First-principles data

At the DFT (PBE) level, a neutral native B interstitial in AlB2-type manganese diboride (24-atom cell) shows a D(E) averaged from about 0.4 eV below to about 0.4 eV above E_F of 0.358 states/eV per atom, a spin polarisation in the vicinity of the Fermi level of 5.72 %, a total magnetic moment per cell of 0.832 Bohr magnetons and a maximum atom-resolved spin moment of 2.295 Bohr magnetons.

According to DFT (PBE), the (11-20) face of In4NP2As (space group R3m) (4.1 Å film) has an ionization energy of 5.3 eV.

According to PET-OMat-S (machine-learned potential), PdNiIn3 (space group P3m1) (remark: without LO-TO splitting) has a top zone-centre optical mode of 194 cm^-1.

According to vdW-DF-cx, Cl incorporated on the S sublattice (next to 1 Hf and 2 Zr) in HfZrS4 (space group P2/m) (under +2% of biaxial strain in the (100) plane ({0001} on the underlying hexagonal axes), 1 in 16) (remark: doubtful: it includes the strain energy of another functional's geometry) has an energy of substitution of -0.2 eV.

At the PET-OMat-S (machine-learned potential) level, Fe3Co2 (space group Fmmm) shows a cell volume per atom of 11 Å^3/atom.

At the DFT (PBEsol) level, a neutral Ti vacancy in TiSiO4 (space group F-43m) (24-atom cell) shows an average outward displacement of the defect's nearest neighbors of 0.138 Å and a max. displacement of host atoms of 0.803 Å.

According to DFT (PBEsol), a neutral native Ga interstitial in InGa2Al3N6 (space group Pm) (24-atom cell) has a calculated largest eigenvalue gap in the neighborhood of the Fermi level of 0.652 eV and a calculated gap between the highest occupied and lowest unoccupied levels of 0.000 eV.

At the DFT (PBEsol) level, rocksalt vanadium carbide shows a cell length a of 4.116 Å. Experimentally, VC (Fm-3m) has a = 4.168 Å (NaCl type, stoichiometric composition).

According to DFT-LDA, a 2D slab of Ga3Se2S (space group Cm) (2 layers) (remark: doubtful) has a harmonic average of the effective mass of holes over crystal directions of 2.069 m₀.

At the DFT-LDA level, a neutral Al vacancy in InAlSb2 (space group P-4m2) (32-atom cell) shows an average outward displacement of the defect's nearest neighbors of -0.404 Å and a max. displacement of host atoms of 0.408 Å.

According to r2SCAN meta-GGA, a neutral native N interstitial in InAl4N5 (space group R-3m) (40-atom cell, from the pure elements) has a formation enthalpy of 5.0 eV.

According to DFT (PBEsol), lithium disilicate (space group Ccc2) has a cell length a of 5.833 Å, a unit cell dimension b of 14.69 Å and a c-axis lattice parameter of 4.793 Å. Experimentally, it has a = 5.82, b = 14.625, c = 4.781 Å (powder, transmission XRD in a capillary, on the paper's own axes).

According to DFT (PBEsol), the (110) surface of Cu (space group Fm-3m) (7.6 Å film) has a mean NN distance of 2.466 Å, a slab thickness between the outermost nuclei of 6.158 Å and a min. internuclear distance of 2.464 Å.

According to DFT (PBEsol), N incorporated on the O sublattice (site 1 of 3) in BaSrTa2O6 (space group P4/mmm) (1 in 24) has a D(E) averaged from about 0.4 eV below to about 0.4 eV above E_F of 0.222 states/eV per atom.

According to r2SCAN meta-GGA, the (001) face of zirconium titanate (space group P21) (5.1 Å film) has a surface energy per unit area of 2.4 J/m².

At the DFT (PBE) level, the (11-20) face of Al2NP (space group R3m) (8.6 Å film) (remark: doubtful: it includes the strain energy of another functional's geometry) shows a surface energy per unit area of 0.4 J/m².

According to DFT-LDA, a neutral Al-on-Ga antisite (site 1 of 2) in InGa5Al2N8 (space group I-4m2) (32-atom cell, from the pure elements) (remark: doubtful: it includes the strain energy of another functional's geometry) has a formation enthalpy of -1.8 eV.

According to PBE+D3(BJ), a neutral O interstitial in WMoSe4 (space group P-6m2) (24-atom cell) has a calculated largest eigenvalue gap in the neighborhood of the Fermi level of 0.697 eV and a calculated gap between the highest occupied and lowest unoccupied levels of 0.697 eV. Experiment gives Mo0.5W0.5Se2 (monolayer, P63/mmc) an optical gap of 1.65 eV (monolayer, 12 K, photoluminescence).

According to DFT (PBE), Pb incorporated on the Hf sublattice in AlB2-type hafnium diboride (12.5% Pb) has a D(E) averaged from about 0.4 eV below to about 0.4 eV above E_F of 0.136 states/eV per atom.

At the DFT (PBE) level, the (11-20) face of SrIn2P2 (space group P63/mmc) (4.1 Å film) shows a calculated direct band gap of 0.716 eV.

According to DFT (PBEsol), the (0001) face of InGaO3 (space group R-3) (18.8 Å film) has a calculated direct band gap of 1.664 eV. Measurements on bulk InGaO3 (β-Ga2O3 type, C2/m) find a band gap of 3.3 eV (approximate).

At the HSE06@PBE level, a 2D slab of Ge2SSe (space group P21/m) (3 layers) shows an electron affinity (EA) of 3.4 eV.

According to GFN1-xTB (tight binding), a 2D slab of B4PN3 has a highest zone-center phonon frequency of the computed cell of 1221 cm^-1.

According to SevenNet-0 (machine-learned potential), Ca6SiGeO2 (space group Imm2) has a heat of formation of -1.5 eV atom⁻¹.